According to PET-MAD-S 1.6 (machine-learned potential), In3GaP3Bi in Pmm2 has an average volume per atom of 26.7 Å³ per atom.
According to MACE-MPA-0 (machine-learned potential), tetragonal Sn₄CdS₅ in No. 139 (+1.5% biaxial strain in the (001) plane) has an average volume per atom of 26.4 Å³ per atom.
According to DFT-r2SCAN, cubic InNaCs₂F₆ in No. 225 has an average volume per atom of 17.5 Å³ per atom. In experiments on InNaCs2F6 (Fm-3m), the volume is 17.65 Å³/atom (diffraction).
According to SevenNet-0 (machine-learned potential), trigonal Ge₆Si₅C in No. 156 (-1.6% biaxial strain in the (11-20) plane) has an average volume per atom of 20.0 Å³ per atom.
According to DFT-PBEsol, orthorhombic HfPbS₃ in No. 62 has an average volume per atom of 22.7 Å³ per atom. Experiment gives it a volume of 23.40 Å³/atom (diffraction).
According to DFT (LDA), ScBiAl2O6 in I-42m has an average volume per atom of 9.8 Å³ per atom.
At the rev-vdW-DF2 level, trigonal Ge₂InScTe₅ in No. 164 shows an average volume per atom of 29.1 Å³ per atom.
At the DFT (LDA) level, rhombohedral GaIn₂ScO₆ in No. 146 (-1.2% biaxial strain in the (0001) plane) shows an average volume per atom of 11.3 Å³ per atom.
According to PBE+U, NaVO2F2 in P21/m has an average volume per atom of 13.5 Å³ per atom. Measurements on NaVO2F2 (P21) find a volume of 12.96 Å³/atom (diffraction).
At the MACE-MPA-0 (machine-learned potential) level, tetragonal B₃SbP₄ in No. 115 shows an average volume per atom of 14.9 Å³ per atom.
According to PBE+U, CsBaVO3 in Cmce has an average volume per atom of 20.3 Å³ per atom.
According to DFT (LDA), tetragonal HgCs₂F₄ in No. 139 (+3% biaxial strain in the (001) plane) has an average volume per atom of 21.4 Å³ per atom.
At the SevenNet-l3i5 (machine-learned potential) level, monoclinic CuInO in No. 12 shows an average volume per atom of 17.1 Å³ per atom.
At the optB88-vdW level, rhombohedral AlBiS₃ in No. 161 (at 1 GPa) shows an average volume per atom of 21.8 Å³ per atom.
According to PET-OMat-S (machine-learned potential), cubic Bi₂Rb in No. 227 has an average volume per atom of 38.0 Å³ per atom.
According to PBEsol+D3(BJ), orthorhombic lithium aluminum oxide in No. 65 has an average volume per atom of 10.4 Å³ per atom. Measurements on LiAlO2 (P41212) find a volume of 10.52 Å³/atom (diffraction).
According to PET-OMat-S (machine-learned potential), monoclinic ZnPb₂S₂Se in No. 8 (remark: doubtful: the cell's symmetry or starting geometry may have kept it from a lower structure) has an average volume per atom of 25.0 Å³ per atom.
At the DFT-PBEsol level, cubic CrInF₄ in No. 215 shows an average volume per atom of 20.3 Å³ per atom.
According to PET-OMat-S (machine-learned potential), tetragonal LiNiLa₂Sb₄ in No. 115 has an average volume per atom of 25.0 Å³ per atom.
According to AM05, Ge2SiN4 in Fd-3m has an average volume per atom of 9.4 Å³ per atom.
According to DFT-PBEsol, NaLiW2O4 in C2/m (+4.5% uniaxial strain along [010]) has an average volume per atom of 10.2 Å³ per atom.
According to PET-MAD-S 1.6 (machine-learned potential), trigonal Al₂ScIn₃N₆ in No. 157 has an average volume per atom of 13.5 Å³ per atom.
According to DFT-PBE, tetragonal TiGeO₄ in No. 115 has an average volume per atom of 10.3 Å³ per atom.
According to DFT (LDA), tetragonal ordered MgS₀.₂₅Se₀.₂₅Te₀.₅ in No. 111 has an average volume per atom of 28.3 Å³ per atom.
At the CHGNet 0.3.0 (machine-learned potential) level, trigonal ordered Mg₀.₅Zn₀.₅O in No. 156 (+1% biaxial strain in the (0001) plane) shows an average volume per atom of 12.4 Å³ per atom.
At the GFN1-xTB (tight binding) level, hexagonal MoNbS₂Se₂ in No. 187 shows an average volume per atom of 17.8 Å³ per atom.
At the rigid-ion Morse (force field) level, SnSi2O6 in C2/c (-0.5% biaxial strain in the (100) plane) shows an average volume per atom of 12.1 Å³ per atom.
At the DFT-PBEsol level, orthorhombic NaH₂OCl in No. 63 (at 4.5 GPa) shows an average volume per atom of 11.9 Å³ per atom.
At the PET-OMAD-S+D3(BJ) (machine-learned potential) level, monoclinic ordered MoS₀.₅SeTe₀.₅ in No. 11 (+2.4% biaxial strain in the (001) plane) shows an average volume per atom of 19.8 Å³ per atom.
According to TPSS, hexagonal tin in No. 191 has an average volume per atom of 27.6 Å³ per atom. Measurements on Sn (I41/amd) find a volume of 27.06 Å³/atom (298 K, diffraction).
At the MACE-MPA-0 (machine-learned potential) level, rhombohedral ordered Ga₀.₅Al₁.₅O₃ in No. 146 (-2% uniaxial strain along [0001]) shows an average volume per atom of 8.9 Å³ per atom.
At the DFT-PBEsol level, trigonal germanium carbide in No. 156 (-3% biaxial strain in the (0001) plane) shows an average volume per atom of 11.3 Å³ per atom.